Calculated properties

* BaO₆Sr₅ (C2/m): r2SCAN formation enthalpy -2.92 eV per atom
* PTi₂ (P6̄2m): r2SCAN formation enthalpy -1.15 eV per atom
* Ag₂RuSc₈ (C2/m): r2SCAN formation enthalpy -0.25 eV per atom
* Fe8Co2Ga (C2/m): r2SCAN shear modulus μ 83 GPa, Young's modulus of elasticity 216 GPa
* Hg₂SeTe₃Zn₂ (C2): strained cells' stresses (r2SCAN+rVV10) P-wave modulus (AMSET input) 75 GPa
* orthorhombic perovskite BaO₃Ti: r2SCANh net magnetization 0.00 μ_B/atom
* ZrSi2-type Ge₂Lu: phonons alone in r2SCAN, at 300 K electron mean free path λ at 300 K (r2SCAN) 5.7 nm
* Hf3O3N2 (Cmcm): HSE06 theoretical lowest direct bandgap 4.74 eV
* B₃H₈Na (Pmmn): r2SCAN+rVV10 mean atomic volume 8.4 Å³ per atom; vs experimental value: B3H8Na (Pmn21): volume 8.70 Å³/atom (173 K, diffraction)
* double perovskite Ba₂MnO₆W: r2SCAN crystallographic density Dx 7.32 g cm⁻³, ΔE vs. competing phases -53 meV atom⁻¹, cohesive energy 6.03 eV per atom
* tetragonal spinel LiNbO₄Zn (P4₃22): r2SCANh theoretical E_gap 4.36 eV
* AlGe₅LuMn₆ (P6mm): r2SCAN+DMFT at 600 K with a fixed double counting relative change in resistivity for a tenfold reduction in the assumed scattering rate 5 %, paramagnetic-state power factor at 600 K from dynamical mean-field theory 0.1 μW/(cm K²), electronic thermal conductivity κe in the paramagnetic state at 600 K from DMFT 8.2 W/(m K)